Computed values

We ran HSE03 on KBSi2O6 in P2_12_12_1, #19 (under an applied pressure of 1.5 GPa) and found that its calculated min. direct gap is 7.268 eV.

When Mg3Bi2 (magnesium bismuthide) in Pn-3m, #224 is calculated with PET-OMAD-S (machine-learned potential), the bulk modulus B is 37 GPa. In experiments on Mg3Bi2 (trigonal CaAl2Si2-type, P-3m1), the bulk modulus is 37 GPa (300 K, equation of state fit to powder XRD).